Calculated properties

| crystal | space group | system | method | remark | result | lab value |
|---|---|---|---|---|---|---|
| AuAg2Cd | P3m1 | - | GGA-PBE | without LO-TO splitting | highest optical phonon frequency at Γ 153 cm-1 | - |
| anatase (titanium(IV) oxide) | - | - | rigid-ion Morse (force field) | - | V/N 11.4 Å3/atom | volume 11.37 Å³/atom (298 K, diffraction) |
| Hf2Pt2SSe7 | P3m1, trigonal | +1.5% biaxial strain in the (0001) plane | PBE+D3(BJ) | - | unit-cell parameter a 3.760 angstrom; c-axis length 22.11 angstrom; volumetric mass density 8.170 g/cm3; mean NN distance 2.581 angstrom; shortest Se–neighbor distance in the first coordination shell 2.521 angstrom; longest Se bond length in the first coordination shell 2.693 angstrom | - |
| MgZn3O4 | Amm2, orthorhombic | -1.2% biaxial strain in the (010) plane | GGA-PBEsol | - | longest Mg bond length in the first coordination shell 1.986 angstrom; out-of-plane strain ε_⊥ for the (010) orientation 1.331 % | - |
| Li3BiS3 | R3c, rhombohedral | at 20 GPa | r²SCAN | - | theoretical min. direct gap 2.608 eV | - |
| TiSnS4 | P3m1, trigonal | -0.75% uniaxial strain along [11-20] | PBE+D3(BJ) | - | average lateral strain 0.166 % | - |
| Mg3ZnO4 | P3m1, trigonal | +1.5% biaxial strain in the (11-20) plane | GGA-PBE | - | electron band mass 0.29 m_0 | - |
| RbYCdN2 | P222, orthorhombic | -1.2% biaxial strain in the (100) plane | GGA-PBEsol | doubtful | hole conductivity effective mass (directional harmonic mean) 1.690 m_0 | - |
| Pb2TiTaO6 | P4/mmm, tetragonal | +1% uniaxial strain along [100], other dimensions held | GGA-PBEsol | doubtful | net spin moment 0.06 μB per atom | - |
| TaSiC2 | P3m1, trigonal | -1.5% biaxial strain in the (0001) plane | GGA-PBEsol | - | V/N 11.9 Å3/atom | - |
| double perovskite Ba2YBiO6 | - | - | GGA-PBEsol | - | V/N 15.7 Å3/atom | volume 15.73 Å³/atom (diffraction) |
| marcasite-type ruthenium diantimonide | - | +2.4% biaxial strain in the (001) plane | B3LYP | - | theoretical energy gap 1.10 eV | unstrained RuSb2 (marcasite, Pnnm): band gap 0.29 eV (single crystal, electrical resistivity) |
| rock-salt ScN | Fm-3m | on the lattice of HfN | PET-OMAD-S (machine-learned potential) | - | polycrystalline longitudinal elastic wave velocity v_l 9.600 km/s; isotropic aggregate V_S 6.035 km/s; Debye temperature (elastic) 879.8 K | unstrained ScN (Fm-3m): Debye temperature 721 K |
| rock salt aluminium arsenide | Fm-3m, cubic | - | CHGNet 0.3.0 (machine-learned potential) | - | V/N 18.5 Å3/atom | AlAs (F-43m): volume 22.67 Å³/atom (diffraction) |
| Ag6TeSe5 | P3m1 | - | GGA-PBEsol | - | theoretical energy gap 0.00 eV | - |
| AlB3P4 | Imm2 | - | LDA | doubtful | mean density of states in a window of roughly ±0.2 eV centred on E_F 0.056 states/eV per atom | - |
| Li2TaNbO6 | C2, monoclinic | +2% biaxial strain in the (100) plane | r²SCAN | - | V/N 12.4 Å3/atom | - |
| MoGe2 (molybdenum digermanide) | Pnma, orthorhombic | +3% biaxial strain in the (001) plane | GGA-PBEsol | - | mean density of states in a window of roughly ±0.4 eV centred on E_F 0.154 states/eV per atom; elastic strain energy 28.53 meV/atom; avg. in-plane stress (+ = tension) 9.421 GPa | - |
| CaSn2ZnO4 | P4mm | at 2 GPa | rVV10 | - | V/N 15.2 Å3/atom | - |
| Al2PAs | Pmn21 | +0.8% biaxial strain in the (001) plane | GGA-PBEsol | without LO-TO splitting | highest optical phonon frequency at Γ 413 cm-1 | - |
| MgCd2ZnTe4 | P3m1 | - | GGA-PBE | - | electron band mass 0.11 m_0 | - |
| InGaAl2N4 | P-42m, tetragonal | -1.6% uniaxial strain along [001] | LDA | - | electron band mass 0.22 m_0 | - |
| CuCoOS | Cm, monoclinic | - | GGA-PBEsol | - | V/N 13.3 Å3/atom | - |
| WSSe | - | 2D form, -0.5% biaxial strain in its plane | GGA-PBEsol | - | elastic strain energy 0.848 meV/atom; mean in-plane 2D stress (positive = tensile) -0.846 N/m | - |